DFT results

1. Hg2ZnTe3 in C2: r²SCAN bulk modulus 21 GPa
2. TiSi$_{5}$N$_{8}$ in F$\bar{4}$3m, No. 216: PET-OMAD-S (machine-learned potential) bulk modulus 273 GPa
3. NbAs in I4$_{1}$md, No. 109, cell parameters taken from NbP: PET-OMat-S (machine-learned potential) bulk modulus 252 GPa; vs measured: NbAs (tetragonal, I41md): bulk modulus 179.6 GPa (powder, 300 K, high-pressure XRD)
4. AgAuSe in Cmcm: SevenNet-0 (machine-learned potential) bulk modulus 34 GPa
5. SnSi$_{7}$ in P$\bar{4}$3m, No. 215: PET-OMat-S (machine-learned potential) bulk modulus 78 GPa
6. RbMgF3 in Pm-3m, on the lattice of KMgF3: GGA-PBEsol bulk modulus 92 GPa
7. HfNiPb in F$\bar{4}$3m, No. 216: GGA-PBE bulk modulus 114 GPa
8. Pt$_{3}$NiGe$_{2}$Si$_{2}$ in Pm, No. 6: SevenNet-0 (machine-learned potential) bulk modulus 144 GPa